Calculated properties

ordered Mg$_{0.5}$Zn$_{0.5}$O in Pmm2, P$\bar{4}$m2 ordering / rigid-ion Morse (force field) / energy relative to the Pm order: 0.259 meV/atom
ordered GaP$_{0.5}$As$_{0.5}$ in Pm, under biaxial strain of -1.2% in the (010) plane / HSE06@PBE / computed smallest direct gap: 1.794 eV [expt.: GaP0.5As0.5 (alloy, F-43m): smallest direct gap = 2.04 eV (polycrystal, 1e+17 carriers per cm³, 300 K, electroreflectance)]
wurtzite InN in P63mc, +2% biaxial strain in the (0001) plane / HSEsol (remark: doubtful: the step to a band edge, which was taken from another method's bands, may not hold here) / computed smallest direct gap: 0.529 eV [expt.: unstrained InN (P63mc): band gap = 0.7 eV (photoluminescence)]
Nb5C2N3 in C2/m / revPBE / energy of formation: -0.91 eV per atom
ordered HgS$_{0.75}$Se$_{0.25}$ in P3m1 / PET-MAD-S 1.6 (machine-learned potential) / shear modulus (Hill average): 12.93 GPa / Young's modulus (Hill average): 35.80 GPa / elastic constant C11: 69.68 GPa / elastic constant C12: 45.91 GPa / elastic constant C13: 37.76 GPa / elastic constant C33: 82.12 GPa
TaPbSe$_{2}$ in P$\bar{6}$m2, ε_[11$\bar{2}$0] = -2%, uniaxial / PBEsol / volume: 23.4 Å³ per atom [expt.: unstrained TaPbSe2 (P-6m2): volume = 23.96 Å³/atom (diffraction)]
TiSn$_{3}$S$_{3}$Se$_{5}$ in P3m1, under biaxial strain of +0.5% in the (0001) plane / PBE+D3(BJ) (remark: doubtful: the gap is so narrow that the bands may be inverted) / mean electron mass: 0.76 electron masses
matlockite-type SrFCl, +3% [100] uniaxial strain, lateral dimensions fixed / r²SCAN / hole mass (harmonic mean over directions): 1.579 m_e
Ba$_{2}$SbTaO$_{6}$ in Fm$\bar{3}$m / PBE / hole mass (harmonic mean over directions): 0.319 m_e
O3-NaCoO$_{2}$ in R$\bar{3}$m / PBEsol / elastic constant C33: 228.4 GPa / elastic constant C44: 76.74 GPa / Poisson's ratio (Hill average): 0.246 / longitudinal speed of sound in a polycrystal: 7.368 km/s / transverse speed of sound in a polycrystal: 4.275 km/s / elastic Debye temperature: 672.3 K
GeCTe$_{4}$ in C2 / PBE / computed band gap: 0.32 eV
Sn3As4 in I-43d / LAK (remark: doubtful: it includes the strain energy of another functional's geometry) / energy of formation: 0.12 eV per atom